Calculated properties

Formula, Symmetry, System, Theory, Volume [Å^3/atom], experiment
Se2Sn, P63/mmc, -, r2SCAN+rVV10, 24.7, Se2Sn (P-3m1): volume = 25.64 Å³/atom (diffraction)
Cu3O4P, P-3m1, -, r2SCAN+D3(BJ), 11.0, -
SSc4Zr, C2/c, at 1 GPa, r2SCAN meta-GGA, 22.8, -
Ba3O7Sn2, Cmmm, -0.8% biaxial strain in the (100) plane, r2SCAN meta-GGA, 15.6, -
SSc4Se2Si, Fmmm, -, r2SCAN meta-GGA, 19.8, -
Cd3HgS3Se, P1, -, HSE06 hybrid DFT, 26.5, -
C18H4Br4N4S4, P-1, -, rVV10, 14.2, -
Mo2InC, R3m, -, PET-OMAD-S (machine-learned potential), 14.4, -
Cd4SSe2Te, P4/mmm, at 3 GPa, MACE-MPA-0 (machine-learned potential), 23.3, -
Bi3Se3O2, I4/mmm, at 2 GPa, rev-vdW-DF2, 22.3, -
Si8VW3, Cmmm, -, r2SCAN meta-GGA, 13.2, -
Na2MgH4, I4/mmm, -, MACE-MPA-0 (machine-learned potential), 12.5, -
CF6Ga4O, R3m, at 1 GPa, HSE06+D3, 17.6, -
Cu2TaV3, C2/m, -, DFT (PBEsol), 13.3, -
4H-CSi, -, started as P63mc, PBEsol+D3(BJ), 10.2, "CSi (24-layer polytype, R3m): volume = 10.37 Å³/atom (diffraction)"
cubic CTa, -, +1.6% uniaxial strain along [110], r2SCAN meta-GGA, 11.2, unstrained CTa (Fm-3m): volume = 11.04 Å³/atom (diffraction)
ClHOSr, C2/m, -, SevenNet-l3i5 (machine-learned potential), 19.6, -
Mo3Nb5, P4/mmm, -, r2SCAN meta-GGA, 17.0, -
AgCl6RbSi, P312, at 1 GPa, r2SCAN meta-GGA, 27.7, -
rock-salt GaN, Fm-3m, +0.75% biaxial strain in the (110) plane, DFT (PBEsol), 9.5, unstrained GaN (P63mc): volume = 11.52 Å³/atom (diffraction)
PbPd2, P63/mmc, -, DFT (PBEsol), 17.5, -
Re2U, Cmcm, +1% biaxial strain in the (001) plane, r2SCAN meta-GGA, 18.0, unstrained Re2U (Cmcm): volume = 18.12 Å³/atom (diffraction)
Ag3AuBa3In2, Cm, -0.5% biaxial strain in the (100) plane, r2SCAN meta-GGA, 30.1, -
CdHgSe6Zn4, P3m1, -, DFT (PBEsol), 24.4, -